Computed values

Compound & Space group & System & Functional & Remark & Result & measured \\
\hline
AlGa2Sb3 & I-4m2, No. 119 & - & GLLB-SC & - & computed smallest direct gap 0.498 eV & - \\
SnSi2 & P3m1, No. 156 & - & CHGNet 0.3.0 (machine-learned potential) & - & elastic stiffness c44 10.44 GPa; polycrystalline Poisson's ratio ν (Hill average) 0.376; HV (empirical estimate) 2.625 GPa; longitudinal sound velocity vl (polycrystalline) 4.782 km/s; polycrystalline transverse sound velocity 2.129 km/s; Debye temperature from elastic constants 243.8 K & - \\
Cu2FeSnS4 & Fmm2 & - & PET-OMat-S (machine-learned potential) & - & mean atomic volume 20.0 Å^3/atom & Cu2FeSnS4 (P-42m): volume 19.84 Å³/atom (diffraction) \\
Ni7CoSi4 & P-3m1, No. 164 & - & DFT-PBE & - & mean atomic volume 11.0 Å^3/atom & - \\
Al2CoIr & P4/mmm, No. 123 & - & DFT-PBE & - & mean density of states in a window of roughly ±0.2 eV centred on EF 0.250 states/eV per atom; average Fermi velocity 4.981 10⁵ m/s; near-EF spin polarization 32.35 %; maximum local spin moment 0.377 μB & - \\
NbMoN2 & P4/mmm, No. 123 & - & RPBE & - & mean atomic volume 10.7 Å^3/atom & - \\
GeSc2SeTe3 & Imm2, No. 44 & P = 3 GPa & DFT-r2SCAN & - & unit cell dimension a 5.702 Å; b-axis length 5.787 Å; length of lattice vector c 11.21 Å; ρ 5.606 g cm⁻³; average nearest-neighbor distance ⟨dNN⟩ 2.743 Å; mean bond length between the Sc site and its 6 nearest neighbours 2.855 Å & - \\
LuIn3 & Pm-3m & on the lattice of LaIn3 & vdW-DF-cx & - & lowest zone-centre optic mode frequency (negative when imaginary) 64.94 cm^-1 & - \\
Ge2PBr & - & sheet & DFT-r2SCAN & doubtful & direction-averaged hole mass mh (harmonic mean) 0.377 m0 & - \\
Al2BP3 & P3m1, No. 156 & at the lattice parameters of Ga2BP3 & SCAN & - & direction-averaged hole mass mh (harmonic mean) 0.358 m0 & - \\
TaAgS3 & Amm2, No. 38 & - & DFT (LDA) & - & mean atomic volume 18.4 Å^3/atom & TaAgS3 (Cmc21): volume 18.39 Å³/atom (diffraction) \\
FeHfGe & P-62m, No. 189 & (10-10) plane strained biaxially by -2% & DFT-PBEsol & doubtful & E_strained − E_unstrained 12.01 meV atom⁻¹ & - \\
NbTaIn2P4I4 & - & two-dimensional structure, at the lattice parameters of In2TaNbP4Br4 & DFT (LDA) & doubtful & electron affinity 5.29 eV & - \\
PtCo2Fe3 & P4/mmm, No. 123 & - & PET-OMat-S (machine-learned potential) & without LO-TO splitting & top zone-centre optical mode 260 cm^-1 & - \\
GaIn5As2P4 & P1, No. 1 & uniaxially strained by -3% along [010] & PBE+D3 & - & direction-averaged hole mass mh (harmonic mean) 0.101 m0 & - \\
RbK2SbCl6 & Fm-3m, No. 225 & - & DFT-r2SCAN & - & mean atomic volume 36.7 Å^3/atom & - \\
2H delafossite CuYO2 & - & - & vdW-DF & - & mean atomic volume 16.3 Å^3/atom & - \\
FeSr3Ge2O8 & C2/c, No. 15 & - & DFT-r2SCAN & - & magnetic moment 0.29 Bohr magnetons per atom & - \\
HgCs2GeCl6 & Amm2, No. 38 & under uniaxial strain of +1.5% in the [001] direction, other dimensions fixed & DFT-PBEsol & - & average nearest-neighbor distance ⟨dNN⟩ 2.767 Å; minimum first-shell distance around Cl 2.381 Å; longest Cl–neighbour distance in the first coordination sphere 2.676 Å & - \\
La2Zr2O7 & Fd-3m & -1.6% uniaxial strain along [001] & DFT-PBEsol & - & ρ 6.180 g cm⁻³; average nearest-neighbor distance ⟨dNN⟩ 2.155 Å; minimum first-shell distance around O 2.091 Å; longest O–neighbour distance in the first coordination sphere 2.320 Å; mean lateral strain ε_lat 0.471 % & unstrained La2Zr2O7 (pyrochlore, Fd-3m): density 6.07 g/cm³ (single crystal, X-ray density, X-ray diffraction) \\
ScInO3 & R-3 & +1% biaxial strain in the (0001) plane & DFT-HSE06 & - & computed electronic band gap 4.46 eV & - \\
FeMnTe2 & P-3m1, No. 164 & uniaxially strained by +0.5% along [0001] & CHGNet 0.3.0 (machine-learned potential) & - & mean atomic volume 19.8 Å^3/atom & - \\
Al2NP & R3m, No. 160 & (0001) plane strained biaxially by +2% & PBE+D3(BJ) & - & unit cell dimension a 3.513 Å; length of lattice vector c 17.21 Å; ρ 2.680 g cm⁻³; average nearest-neighbor distance ⟨dNN⟩ 2.037 Å; minimum first-shell distance around Al 1.899 Å; longest Al–neighbour distance in the first coordination sphere 2.089 Å & - \\
Zr3HfO8 & P-4m2, No. 115 & - & mBJ & - & computed smallest direct gap 5.083 eV & - \\
Sb2SSeI2 & Pmn2_1, No. 31 & +5.4% [100]/[001] shear strain & PBEsol+D3 & doubtful: the k-points may have missed a band edge, or a crossing of bands & effective mass of electrons 0.33 m0 & - \\
NaMo2O4 & Fd-3m & - & DFT (LDA) & not the ground state & magnetic moment 0.36 Bohr magnetons per atom & - \\
AlB3N4 & P-43m, No. 215 & - & GW (G0W0 from PBE) & - & computed electronic band gap 5.12 eV & - \\
ZrRuGe2Si2 & C2 & -3% uniaxial strain along [010], other dimensions held & DFT-PBE & doubtful: the average over energy may be far from the value at the Fermi level itself, and can even change the other way & mean density of states in a window of roughly ±0.2 eV centred on EF 0.270 states/eV per atom & - \\
Nb3Ta3C2N4 & Cm, No. 8 & - & DFT-PBE & - & mean density of states in a window of roughly ±0.4 eV centred on EF 0.336 states/eV per atom & - \\
NbTaNa2O6 & R3, No. 146 & (0001) plane strained biaxially by -1.5% & PBE0@PBE & - & computed electronic band gap 6.98 eV & - \\
ZnMg2O3 & P-3m1, No. 164 & uniaxially strained by -1.2% along [0001] & RPBE+D4 & - & lowest zone-centre optic mode frequency (negative when imaginary) 138.8 cm^-1; mean high-frequency relative permittivity 3.735; n∞ (orientational average) 1.933; refractive index difference ne − no -0.026 & - \\
Mg2GeSiN4 & Pc & +1.5% uniaxial strain along [010] & DFT-PBE & - & longest Mg–neighbour distance in the first coordination sphere 2.130 Å; mean lateral strain ε_lat -0.383 % & - \\